Calculated properties

Within r2SCAN meta-GGA, LiGe (No. 88) is found to have a unit cell dimension a of 9.736 Å and a c-axis lattice parameter of 5.764 Å. In experiments on LiGe (I41/a), a = 9.764, c = 5.784 Å (293 K, diffraction).

Within DFT (PBEsol), AlN, layered hexagonal, buckling suppressed by constraint, Gd dopant on 8.33% of cation sites (Al44Gd4N48 SQS supercell, one configuration, coherent with wurtzite (0001) at +2% biaxial strain) (remark: not checked against measurements) is found to have an a-axis length of 3.240 Å and a c-axis lattice parameter of 4.431 Å.

Hf0.5Zr0.5O2 in space group Pca2₁ (No. 29) (zero external stress, random alloy modelled by one Hf16Zr16O64 SQS) was studied in HSE06 hybrid DFT, where its a-axis length equals 5.256 Å, its lattice constant b equals 5.046 Å and its c-axis lattice parameter equals 5.072 Å.

(Ca, O)-codoped zb-Al0.67Sc0.33N (Ca on 2.08% of cation sites, O on 2.08% of anion sites) (zero external stress, random alloy modelled by one Al31Sc16CaN47O SQS) was studied in r2SCAN+rVV10 (remark: not checked against measurements), where its a-axis length equals 4.546 Å.

Within r2SCAN meta-GGA, B-substituted wurtzite AlN (16.7% cation-site substitution) ((0001) film, equibiaxial strain +1%, one SQS realization, cell contents Al40B8N48) (remark: not checked against measurements) is found to have an a-axis length of 3.052 Å and a c-axis lattice parameter of 4.820 Å.

Within DFT (PBEsol), anatase TiO2 ((100) film at -3% biaxial strain, space group Imma, the ideal anatase cell's axes) (remark: not checked against measurements; its symmetry isn't settled) is found to have a unit-cell dimension a of 3.863 Å, a lattice parameter b of 3.657 Å, a c-axis lattice constant of 9.266 Å and a volume per f.u. of 32.72 Å3.

Within r2SCAN meta-GGA, LuNiAl (No. 189) is found to have a unit cell dimension a of 6.849 Å and a c-axis lattice parameter of 3.764 Å. As measured, it has a = 6.906, c = 3.748 Å (ZrNiAl type).

Within DFT-LDA, AlN, layered hexagonal, buckling suppressed by constraint, Lu dopant on 8.33% of cation sites (Al44Lu4N48 SQS supercell, one configuration, coherent with wurtzite (0001) at -2% biaxial strain) (remark: not checked against measurements) is found to have an a-axis length of 3.077 Å and a c-axis lattice parameter of 4.529 Å.

Hf0.5Zr0.5O2 (polar orthorhombic, No. 29) doped with Y and Nb on 12.5% and 12.5% of the cation sites respectively (zero external stress, random alloy modelled by one Hf12Zr12Y4Nb4O64 SQS) was studied in r2SCAN meta-GGA (remark: not checked against measurements), where its a-axis length equals 5.286 Å, its lattice constant b equals 5.071 Å and its c-axis lattice parameter equals 5.102 Å.

NaCl-type Al0.67Sc0.33N with magnesium substituting for 8.33% of the cations and oxygen for 8.33% of the anions (zero external stress, random alloy modelled by one Al28Sc16Mg4N44O4 SQS) was studied in DFT (PBEsol) (remark: not checked against measurements), where its a-axis length equals 4.228 Å.

Within DFT (PBEsol), half-Heusler MgCuBi (No. 216) is found to have a unit cell dimension a of 6.337 Å. As measured, it has a = 6.256 Å (cubic fluorite-like).

polar orthorhombic (Pca21) HfO2 with La on 12.5% of the cation sites and F on 6.25% of the anion sites (stress-free, one quasi-random Hf28La4O60F4 cell) was studied in r2SCAN+rVV10 (remark: not checked against measurements), where its a-axis length equals 5.302 Å, its lattice constant b equals 5.097 Å and its c-axis lattice parameter equals 5.155 Å.

Within r2SCAN meta-GGA, In-doped rocksalt GaN with 4.17% of the cation sites substituted (zero external stress, random alloy modelled by one Ga46In2N48 SQS) (remark: not checked against measurements) is found to have an a-axis length of 4.240 Å.

wz-AlN:In,Lu with 8.33% In and 8.33% Lu as percentages of all cation sites (zero external stress, random alloy modelled by one Al40In4Lu4N48 SQS) was studied in DFT (PBEsol) (remark: not checked against measurements), where its a-axis length equals 3.195 Å and its c-axis lattice parameter equals 5.085 Å.

Within r2SCAN meta-GGA, triplatinum tetroxide (Pt3O4) (No. 223) is found to have a unit cell dimension a of 5.594 Å. Experiment gives it a = 5.585 Å (NaxPt3O4 type, X-ray powder diffraction).

Within DFT (PBEsol), layered hexagonal (held flat) Al0.83Sc0.17N with Lu on 12.5% of the cation sites (stress-free, one quasi-random Al34Sc8Lu6N48 cell) (remark: not checked against measurements) is found to have an a-axis length of 3.441 Å and a c-axis lattice parameter of 4.307 Å.